{"compound": "HfSiS", "space_group": "P4/nmm", "method": "DFT (PBE)", "cell volume per atom [Å3/atom]": 16.8, "experimental value": "volume 16.52 Å³/atom (diffraction)"}
{"compound": "TlTaCl6", "space_group": "R-3", "method": "DFT (PBE)", "cell volume per atom [Å3/atom]": 33.9}
{"compound": "Mn3Sb2", "space_group": "Ibam", "method": "DFT (r2SCAN)", "cell volume per atom [Å3/atom]": 21.4}
{"compound": "K2IrTlH6", "space_group": "Fm-3m", "method": "DFT (r2SCAN)", "volumetric mass density [g/cm³]": 5.68, "energy relative to the most stable decomposition products [meV atom⁻¹]": 31, "cohesive energy per atom [eV/atom]": 2.82}
{"compound": "Pt3RhTe6", "space_group": "R3m", "method": "r2SCAN+rVV10", "cell volume per atom [Å3/atom]": 23.8}
{"compound": "BaNiGe", "space_group": "Pnma", "method": "DFT (r2SCAN)", "volumetric mass density [g/cm³]": 5.90, "energy relative to the most stable decomposition products [meV atom⁻¹]": -45, "cohesive energy per atom [eV/atom]": 4.07, "electronic density of states at the Fermi level N(EF) [per eV per atom]": 0.65}
{"compound": "Cu2Cr5Se8", "space_group": "R-3m", "method": "r2SCAN+rVV10", "magnetic moment [μB/atom]": 1.07}
{"compound": "KAsTe3", "space_group": "P1", "method": "DFT (r2SCAN)", "volumetric mass density [g/cm³]": 4.21, "cohesive energy per atom [eV/atom]": 2.50}
{"compound": "MnFeVO6", "space_group": "P21", "method": "r2SCAN+U", "magnetic moment [μB/atom]": 0.00}
{"compound": "Tl2Nb2F11", "space_group": "I4/mmm", "method": "DFT (r2SCAN)", "volumetric mass density [g/cm³]": 4.76, "energy relative to the most stable decomposition products [meV atom⁻¹]": 57, "cohesive energy per atom [eV/atom]": 4.73, "electronic density of states at the Fermi level N(EF) [per eV per atom]": 0.58}
{"compound": "Ce3Mn2Ta2O12", "space_group": "P1", "method": "DFT (PBE)", "cell volume per atom [Å3/atom]": 13.4}
{"compound": "SbOF", "space_group": "Pnma", "method": "DFT (PBE)", "cell volume per atom [Å3/atom]": 18.9, "experimental value": "volume 16.62 Å³/atom (diffraction)"}
{"compound": "BaCd2Zn2", "space_group": "I4/mmm", "method": "DFT (r2SCAN)", "magnetic moment [μB/atom]": 0.00}
{"compound": "Cs2GaMoF6", "space_group": "Fm-3m", "method": "r2SCAN+U", "cell volume per atom [Å3/atom]": 19.3}
{"compound": "KBa4Sb3O", "space_group": "I4/mcm", "method": "r2SCAN+rVV10", "cell volume per atom [Å3/atom]": 35.9}
{"compound": "MgHfPt2Sb2", "space_group": "I-42d", "method": "optB86b-vdW", "cell volume per atom [Å3/atom]": 21.3}
{"compound": "Bi2OSe2", "space_group": "P4/nmm", "method": "hybrid DFT (HSE06)", "theoretical energy band gap [eV]": 1.12}
{"compound": "CaPbN2", "space_group": "R-3m", "method": "DFT (r2SCAN)", "volumetric mass density [g/cm³]": 7.96, "energy relative to the most stable decomposition products [meV atom⁻¹]": 332, "cohesive energy per atom [eV/atom]": 3.75}
{"compound": "Li3Ni2MoO6", "space_group": "C2/m", "method": "r2SCAN+U", "max. atomic moment [Bohr magnetons]": 1.66, "magnetization [T]": 0.00, "FM stabilisation energy against the most favourable competing order [meV per magnetic atom]": -2}
{"compound": "LuMoBO6", "space_group": "P21", "method": "r2SCAN+rVV10", "magnetic moment [μB/atom]": 0.00}
{"compound": "K2RuO4", "space_group": "C2/m", "method": "DFT (r2SCAN)", "cell volume per atom [Å3/atom]": 17.8}
{"compound": "MgHg2", "space_group": "I4/mmm", "method": "DFT (r2SCAN)", "magnetic moment [μB/atom]": 0.00}
{"compound": "BaPb2NiO6", "space_group": "P-31m", "method": "DFT (PBE)", "theoretical energy band gap [eV]": 0.44}
{"compound": "Nb3VS6", "space_group": "P6322", "method": "r2SCAN+rVV10", "transport spin polarization for the optimal current direction [%]": 0.0, "largest altermagnetic splitting between spin-up and spin-down bands [eV]": 0.02, "energy of the lowest non-altermagnetic order relative to the lowest altermagnetic order [meV per magnetic atom]": 1.7}
{"compound": "LiSc2Pd", "space_group": "P4/mmm", "method": "DFT (PBE)", "cell volume per atom [Å3/atom]": 19.5}
{"compound": "Li5CuO3", "space_group": "P2/m", "method": "r2SCANh", "theoretical smallest direct band-gap energy Eg,dir [eV]": 2.75, "volumetric mass density [g/cm³]": 2.98, "energy relative to the most stable decomposition products [meV atom⁻¹]": 96}
{"compound": "BaSrS4", "space_group": "P2/c", "method": "r2SCAN+rVV10", "E_f [eV/atom]": -1.66}
{"compound": "Si3B4O12", "space_group": "R3", "method": "DFT (PBE)", "theoretical smallest direct band-gap energy Eg,dir [eV]": 6.27}
{"compound": "A15 V3Sb", "space_group": "Pm-3n", "method": "DFT-LDA", "volumetric mass density [g/cm³]": 8.11, "electronic density of states at the Fermi level N(EF) [per eV per atom]": 0.45}
{"compound": "NaZnSi3", "space_group": "I4mm", "method": "DFT (r2SCAN)", "cell volume per atom [Å3/atom]": 17.8}
{"compound": "BaPtSb", "space_group": "P63/mmc", "method": "r2SCAN+rVV10", "cell volume per atom [Å3/atom]": 29.4}
{"compound": "RbCuPd2S4", "space_group": "C2/m", "method": "DFT (r2SCAN)", "theoretical smallest direct band-gap energy Eg,dir [eV]": 0.14}